triclinic WO3 (P-1), (010) surface, ending in 2 O over W2O3, from the bulk band edges
functional: r2SCAN
CBM depth below vacuum: 6.03 eV
expt.: WO3 (P21/c): electron affinity = 6.4 eV

(10-11)-oriented paraelectric hexagonal yttrium manganite surface, top layer a half-occupied layer of Y, then 2 O, from the bulk band edges
functional: HSE06
CBM depth below vacuum: 2.26 eV

(11-20)-oriented Ho3CuSiS7 surface (P6_3), top layer Ho, then HoS, from the bulk band edges
functional: HSE06
remark: 4f levels left out
CBM depth below vacuum: 2.28 eV

BaSrAg2P2 (P-3m1), (0001) surface, ending in half a plane of Ba over AgP, from the bulk band edges
functional: r²SCAN+rVV10
remark: The ionisation energy lies outside the usual range, so it may be wrong
CBM depth below vacuum: 1.10 eV

HgCdTe2 (Pmn21), (010) surface, ending in half a plane of HgTe over CdTe, from the bulk band edges
functional: HSE06
CBM depth below vacuum: 5.05 eV

(101)-oriented Gd5Y3O12 surface (I2_12_12_1), top layer GdO2, then O, from the bulk band edges
functional: r2SCAN
CBM depth below vacuum: 0.95 eV

(10-11)-oriented Tl2Nb6VCl18 surface (R-3), top layer Cl, then V, from the bulk band edges
functional: HSE06
CBM depth below vacuum: 4.03 eV

(11-20)-oriented Ge3(PO4)F3 surface (R3), top layer F, then Ge, from the bulk band edges
functional: r2SCAN
CBM depth below vacuum: 2.75 eV

(001)-oriented RhSiTe surface (P2_1/c), top layer Te, then Si, from the bulk band edges
functional: HSE06
CBM depth below vacuum: 4.31 eV

CsCuBr3 (cesium copper tribromide) (C222_1), (001) facet, top layer CsBr, then Br, from the bulk band edges
functional: r²SCAN+rVV10
CBM depth below vacuum: 4.96 eV

(33-1)-oriented CdZn2Se3 surface (Cc), top layer CdZn2Se3, then CdZn2Se3, from the bulk band edges
functional: r²SCAN+rVV10
CBM depth below vacuum: 4.41 eV

Bi6MgNb3O18 (P1), (100) surface, ending in O over Bi, O and NbO2, from the bulk band edges
functional: HSE06
CBM depth below vacuum: 6.24 eV

(010)-oriented Dy2Cu(SO4)2(TeO3)2 surface (P-1), top layer O, then O and Te, from the bulk band edges
functional: HSE06
remark: 4f levels left out
CBM depth below vacuum: 4.01 eV

(10-10)-oriented LaAlH6 surface (R-3m), top layer H, then 2 H and LaAl, from the bulk band edges
functional: HSE06
CBM depth below vacuum: 3.07 eV

(001)-oriented SrAgSF surface (P4/nmm), top layer a half-occupied layer of Ag, then S, from the bulk band edges
functional: r2SCAN
CBM depth below vacuum: 3.64 eV

(210)-oriented B1 calcium selenide surface, top layer CaSe, then CaSe, from the bulk band edges
functional: HSE06
CBM depth below vacuum: 2.30 eV
expt.: CaSe (Fm-3m): electron affinity = 2.32 eV (temperature dependence of conductivity and thermionic emission)

MnC2O4·2H2O (C2/c), (100) surface, ending in H over O, from the bulk band edges
functional: r²SCAN+U+rVV10
CBM depth below vacuum: 2.53 eV

(001)-oriented NiVO3 surface (P-1), top layer Ni, then 3 O, from the bulk band edges
functional: HSE06
CBM depth below vacuum: 2.69 eV

Ca2Ge3O8 (C2/m), (31-1) surface, ending in 2 O over Ge, from the bulk band edges
functional: HSE06
CBM depth below vacuum: 2.88 eV

(10-1)-oriented C26H28CdN4O8 surface (P-1), top layer H (out of HO), then H (out of CH3), C, CH, C (out of CH), H (out of CH), C, CH2 (out of CH3), O, H, CH, O (out of HO) and CH4N, from the bulk band edges
functional: HSE06
CBM depth below vacuum: 2.22 eV

β-Si3N4 (P63/m), (11-20) surface, ending in half a plane of N over Si, from the bulk band edges
functional: r2SCAN
CBM depth below vacuum: 1.06 eV
expt.: Si3N4 (amorphous): electron affinity = 2.1 eV

Sn2GeF8 (C2/m), (001) surface, ending in Sn over F, from the bulk band edges
functional: HSE06
CBM depth below vacuum: 2.12 eV

skutterudite IrP3 (Im-3), (310) surface, ending in P (out of 3 P) over 2 Ir, from the bulk band edges
functional: HSE06
CBM depth below vacuum: 3.74 eV

(10-10)-oriented DyAl3Cl12 surface (P3_112), top layer 2 Cl, then 2 Al, 4 Cl, 2 Cl, Dy (out of DyCl2) and 4 Cl, from the bulk band edges
functional: r²SCAN+rVV10
remark: 4f levels left out
CBM depth below vacuum: 4.15 eV

(11-20)-oriented Sm3MnAlS7 surface (P6_3), top layer Sm, then SmS2, from the bulk band edges
functional: r2SCAN
remark: 4f levels left out
CBM depth below vacuum: 2.16 eV

LaC6N9 (lanthanum dicyanamide) (Cmcm), (010) facet, top layer N, then 2 C, from the bulk band edges
functional: r2SCAN
CBM depth below vacuum: 3.05 eV

Cr2(CN2)3 (R-3c), (01-12) surface, ending in N over C, from the bulk band edges
functional: HSE06
CBM depth below vacuum: 4.01 eV

YPSe3S (P-1), (011) surface, ending in Se (out of YSe) over Se, P, Y (out of YSe) and S, from the bulk band edges
functional: r²SCAN+rVV10
CBM depth below vacuum: 4.58 eV

KPO2F2 (Pnma), (001) surface, ending in 2 F over K, from the bulk band edges
functional: HSE06
CBM depth below vacuum: 1.03 eV

Gd3YO6 (R-3), (21-34) surface, ending in GdO2 over Gd, from the bulk band edges
functional: HSE06
CBM depth below vacuum: 0.32 eV

Cs2WO4 (Pnma), (100) surface, ending in Cs over 3 O, W and CsO, from the bulk band edges
functional: r2SCAN
CBM depth below vacuum: 0.93 eV

stannite Cu2MnSnSe4 (I-42m), (110) surface, ending in Cu2Se1.5 (out of Cu2Se2) over MnSnSe2, from the bulk band edges
functional: r2SCAN
CBM depth below vacuum: 5.35 eV